EAM (force field) gives Ta4Pd (space group I4/m) (remark: without LO-TO splitting) a highest phonon wavenumber at q = 0 (without LO–TO splitting) of 163 cm-1. DFT-PBEsol predicts that Ca2TeF2 (space group P-3m1) (remark: without LO-TO splitting) has a highest phonon wavenumber at q = 0 (without LO–TO splitting) of 302 cm-1. MACE-MPA-0 (machine-learned potential) predicts that NbCoSi (space group Imma) (remark: without LO-TO splitting) has a highest phonon wavenumber at q = 0 (without LO–TO splitting) of 432 cm-1. SevenNet-l3i5 (machine-learned potential) gives hexagonal CrSi$_{2}$ (+1% [0001] uniaxial strain, lateral dimensions fixed) (remark: without LO-TO splitting) a highest phonon wavenumber at q = 0 (without LO–TO splitting) of 379 cm-1. In experiments on CrSi2 (P6222), the highest zone-centre phonon is 456 cm⁻¹ (the highest Raman-active mode, at 295 K, by Raman spectroscopy, on a single crystal). PET-MAD-S 1.6+D3(BJ) (machine-learned potential) predicts that AlScBr$_{6}$ (space group Fm-3m) (remark: without LO-TO splitting) has a highest phonon wavenumber at q = 0 (without LO–TO splitting) of 293 cm-1. EAM (force field) predicts that Cu$_{2}$Ni$_{4}$Fe (space group C2/m) (remark: without LO-TO splitting) has a highest phonon wavenumber at q = 0 (without LO–TO splitting) of 281 cm-1. DFT-PBEsol predicts that CsAgBr2I (space group I4/mmm) (remark: doubtful; without LO-TO splitting) has a highest phonon wavenumber at q = 0 (without LO–TO splitting) of 179 cm-1. PET-MAD-S 1.6 (machine-learned potential) gives MoTi$_{2}$Zr (space group P4/mmm) (remark: without LO-TO splitting) a highest phonon wavenumber at q = 0 (without LO–TO splitting) of 284 cm-1. PET-MAD-S 1.6 (machine-learned potential) predicts that Ca3Ag2Ga (space group P4/mmm) (remark: without LO-TO splitting) has a highest phonon wavenumber at q = 0 (without LO–TO splitting) of 180 cm-1. Stillinger-Weber (force field) gives Cd4SeSTe2 (space group Aem2) (remark: without LO-TO splitting) a highest phonon wavenumber at q = 0 (without LO–TO splitting) of 340 cm-1. DFT-PBEsol gives Al$_{2}$YScO$_{6}$ (space group P-3m1) (remark: without LO-TO splitting) a highest phonon wavenumber at q = 0 (without LO–TO splitting) of 814 cm-1. EAM (force field) predicts that CuCoTi$_{2}$ (space group P4/mmm) (remark: without LO-TO splitting) has a highest phonon wavenumber at q = 0 (without LO–TO splitting) of 268 cm-1. PET-OMAD-S (machine-learned potential) gives AgCu$_{3}$Zr$_{2}$Ge$_{4}$ (space group C222) (remark: without LO-TO splitting) a highest phonon wavenumber at q = 0 (without LO–TO splitting) of 301 cm-1. PET-OMat-S (machine-learned potential) predicts that Hg$_{3}$Pb$_{3}$S$_{2}$Te$_{4}$ (space group P4mm) (remark: without LO-TO splitting) has a highest phonon wavenumber at q = 0 (without LO–TO splitting) of 253 cm-1. DFT-PBEsol gives Cs2LiRhF6 (space group Fm-3m) (remark: without LO-TO splitting) a highest phonon wavenumber at q = 0 (without LO–TO splitting) of 487 cm-1. r2SCAN+D3(BJ) gives C$_{12}$H$_{14}$N$_{4}$O$_{6}$Zn (space group P-1) (remark: without LO-TO splitting) a highest phonon wavenumber at q = 0 (without LO–TO splitting) of 3429 cm-1. PET-OMat-S (machine-learned potential) predicts that RuMoSi (space group Pnma) (remark: without LO-TO splitting) has a highest phonon wavenumber at q = 0 (without LO–TO splitting) of 415 cm-1. SevenNet-0 (machine-learned potential) gives Ag$_{2}$Ge$_{4}$O$_{9}$ (space group Pca2$_{1}$) (remark: without LO-TO splitting) a highest phonon wavenumber at q = 0 (without LO–TO splitting) of 806 cm-1. rVV10 predicts that CS$_{14}$ (space group R-3m) (at 6 GPa) (remark: without LO-TO splitting) has a highest phonon wavenumber at q = 0 (without LO–TO splitting) of 1488 cm-1. PET-OMat-S (machine-learned potential) gives AlGa$_{2}$YN$_{4}$ (space group C2/m) (remark: without LO-TO splitting) a highest phonon wavenumber at q = 0 (without LO–TO splitting) of 661 cm-1. PET-OMat-S (machine-learned potential) gives Lu6In2N (space group Fm-3m) (remark: without LO-TO splitting) a highest phonon wavenumber at q = 0 (without LO–TO splitting) of 371 cm-1. MACE-MPA-0 (machine-learned potential) gives NiMn$_{2}$W (space group P4/mmm) (remark: without LO-TO splitting) a highest phonon wavenumber at q = 0 (without LO–TO splitting) of 242 cm-1. PET-MAD-S 1.6 (machine-learned potential) predicts that Pt$_{6}$TiAg (space group P4/mmm) (remark: without LO-TO splitting) has a highest phonon wavenumber at q = 0 (without LO–TO splitting) of 247 cm-1. PET-MAD-S 1.6 (machine-learned potential) predicts that Ge$_{2}$BiSbTe$_{5}$ (space group P1) (remark: without LO-TO splitting) has a highest phonon wavenumber at q = 0 (without LO–TO splitting) of 175 cm-1. PET-OMat-S (machine-learned potential) gives YKCl$_{2}$Br$_{2}$ (space group R3m) (remark: without LO-TO splitting) a highest phonon wavenumber at q = 0 (without LO–TO splitting) of 234 cm-1. MACE-MPA-0 (machine-learned potential) predicts that TlHf$_{2}$N (space group R3m) (remark: without LO-TO splitting) has a highest phonon wavenumber at q = 0 (without LO–TO splitting) of 384 cm-1. PET-OMat-S (machine-learned potential) gives ordered Hf$_{0.8}$Zr$_{0.2}$Ag (space group P4/mmm) (remark: without LO-TO splitting) a highest phonon wavenumber at q = 0 (without LO–TO splitting) of 156 cm-1. DFT-PBEsol gives Ag$_{5}$Lu (space group C2/m) (remark: without LO-TO splitting) a highest phonon wavenumber at q = 0 (without LO–TO splitting) of 156 cm-1. MACE-MPA-0 (machine-learned potential) predicts that ordered Ba$_{0.25}$Sr$_{0.5}$Ca$_{0.25}$MgCoGe$_{2}$ (space group I4/mmm) (remark: without LO-TO splitting) has a highest phonon wavenumber at q = 0 (without LO–TO splitting) of 366 cm-1. DFT-r2SCAN predicts that Sr2Ti2Sb2OF2 (space group I4/mmm) (+1.5% biaxial strain in the (001) plane) (remark: without LO-TO splitting) has a highest phonon wavenumber at q = 0 (without LO–TO splitting) of 411 cm-1. SevenNet-0+D3(BJ) (machine-learned potential) gives AlNaSiO$_{4}$ (space group I-4) (remark: without LO-TO splitting) a highest phonon wavenumber at q = 0 (without LO–TO splitting) of 946 cm-1. HSE06+D3 predicts that CO$_{2}$ (space group Pbcn) (at 1.5 GPa) (remark: without LO-TO splitting) has a highest phonon wavenumber at q = 0 (without LO–TO splitting) of 2471 cm-1. In experiments on CO2 (alpha-CO2 (cubic), Pa-3), the highest zone-centre phonon is 2344 cm⁻¹ (film, 65 K, infrared transmission spectroscopy).